Task: estimate the HSE06+D3 result for AuAgN$_{4}$Te$_{2}$ (P$\bar{1}$, No. 2) (+1.5% [010] uniaxial strain).
Answer: lattice constant a 4.044 Å, lattice constant b 6.585 Å, lattice constant c 8.573 Å, density 4.538 g/cm³, mean distance to the nearest neighbour 1.848 Å and shortest distance from Te to its first shell of neighbours 2.565 Å

Task: estimate the PBEsol result for CuGa3As2Te2 (P-4m2).
Answer: energy of formation -0.26 eV/atom

Task: estimate the PBEsol result for Mo$_{7}$Ti (P4/mmm, No. 123) (-2% biaxial strain parallel to (001)).
Answer: theoretical band gap 0.00 eV

Task: estimate the r2SCAN result for SrPt2Al9 (P6/mmm) (on the lattice of SrCo2Al9).
Answer: density of states within about 0.4 eV of the Fermi level 0.328 states/eV per atom

Task: estimate the PET-OMAD-S (machine-learned potential) result for zirconium nitride (ZrN) (P6$_{3}$/mmc, No. 194).
Answer: volume 11.7 Å³/atom
Measurements on ZrN (Fm-3m) find a volume of 11.99 Å³/atom (diffraction).

Q: What does SG4 give for CuPt$_{6}$Sb (Fm$\bar{3}$m, No. 225)?
A: The lowest optical phonon at the zone centre (negative if imaginary) is 32.04 cm⁻¹.

Task: estimate the SCAN0 result for CdZnBeS$_{2}$Se (P2$_{1}$, No. 4).
Answer: theoretical band gap 4.17 eV

Q: What does MACE-MPA-0 (machine-learned potential) give for ZrScP$_{2}$ (R$\bar{3}$m, No. 166) (remark: without LO-TO splitting)?
A: The top optical phonon is 347 cm-1.

Task: estimate the LDA result for Au$_{3}$Li$_{2}$NaC$_{6}$ (R32, No. 155).
Answer: bulk modulus 59 GPa

Task: estimate the mBEEF result for hcp cobalt (P6$_{3}$/mmc, No. 194) (-2% [1$\bar{1}$00] uniaxial strain) (remark: doubtful: this method may have relaxed the cell to another structure than the given one).
Answer: density of states within about 0.2 eV of the Fermi level 0.910 states/eV per atom, mean Fermi velocity 4.758 10⁵ m/s, spin polarisation near the Fermi level -69.46 %, largest spin moment on one atom 1.976 μB, energy relative to the unstrained cell -83.20 meV/atom and uniaxial stress, positive in tension 13.15 GPa
Experiment gives unstrained Co (P63/mmc) an ordered moment of 1.71 μB (powder, for Co).

Q: What does MS1 give for Sc$_{2}$Te$_{2}$Se (Cc, No. 9) (shear strain of +1.5% between the [010] and [001] directions)?
A: The energy relative to the unstrained cell is 0.623 meV/atom and the shear stress is 0.492 GPa.

Task: estimate the r2SCAN result for CuAuZn$_{4}$ (P4/mmm, No. 123).
Answer: density of states within about 0.2 eV of the Fermi level 0.222 states/eV per atom, Drude plasma energy (mean over directions) 8.027 eV, Drude plasma energy (in the basal plane) 8.672 eV, Drude plasma energy (along c) 6.547 eV, resistivity times mean free path, ρλ (mean over directions) 10.45 10⁻¹⁶ Ω m² and resistivity times mean free path, ρλ (in the basal plane) 9.074 10⁻¹⁶ Ω m²

Q: What does r2SCAN give for TaHfSi (P4/nmm, No. 129)?
A: The lattice constant a is 3.805 Å, the lattice constant c is 7.338 Å, the density is 12.12 g/cm³, the mean distance to the nearest neighbour is 2.718 Å and the shortest distance from Ta to another atom is 2.690 Å.

Q: What does PBEsol give for Ga4AlAs2Sb3 (Cm)?
A: The bulk modulus is 58 GPa.

Q: What does PBEsol give for Ga$_{3}$AlCaO$_{7}$ (P1, No. 1) (+2% [010] uniaxial strain, lateral dimensions fixed) (remark: without LO-TO splitting)?
A: The top optical phonon is 838 cm-1.

Task: estimate the r2SCAN result for CdZn$_{3}$Mg$_{2}$S$_{2}$Se$_{4}$ (P1, No. 1) (-4.5% equibiaxial strain in (100), other strain components zero) (remark: without LO-TO splitting).
Answer: top optical phonon 412 cm-1